First-principles data

1T-niobium diselenide
functional: DFT-LDA
average volume per atom: 20.1 Å3/atom
observed: NbSe2 (P-6m2): volume 22.24 Å³/atom (diffraction)

defect pyrochlore lead metastannate, external pressure of 6 GPa
functional: HISS
average volume per atom: 14.1 Å3/atom
observed: PbSnO3 (Fd-3m) at ambient pressure: volume 15.39 Å³/atom (diffraction)

bismuth antimonate (BiSbO4) (#65)
functional: DFT-LDA
average volume per atom: 14.4 Å3/atom
observed: BiSbO4 (C2/c): volume 12.86 Å³/atom (293 K, diffraction)

TlSnGaF6 (#143)
functional: r²SCAN+rVV10
average volume per atom: 15.2 Å3/atom

Ga2Al2NAs3 (P-4m2)
functional: DFT (PBEsol)
average volume per atom: 19.5 Å3/atom

AuZnGa2 (#63)
functional: PET-MAD-S 1.6 (machine-learned potential)
average volume per atom: 17.5 Å3/atom

L12 Pt3Ag (#221)
functional: DFT (PBEsol)
average volume per atom: 15.3 Å3/atom
observed: volume 14.83 Å³/atom (diffraction)

thallium(I) telluride (Tl2Te) (#164), biaxially strained by +4.5% in the (0001) plane
functional: HSE06 hybrid DFT
average volume per atom: 38.3 Å3/atom
observed: unstrained Tl2Te (C2/c): volume 32.68 Å³/atom (293 K, diffraction)

VW5Sn2 (#115)
functional: MACE-MPA-0 (machine-learned potential)
average volume per atom: 16.5 Å3/atom

Mg2La2Sb2As (#139)
functional: HSE06 hybrid DFT
average volume per atom: 28.8 Å3/atom

GeSc2Te4 (#119)
functional: GAM
average volume per atom: 31.5 Å3/atom

HoSeH (#187)
functional: BEEF-vdW
remark: not the ground state
average volume per atom: 17.2 Å3/atom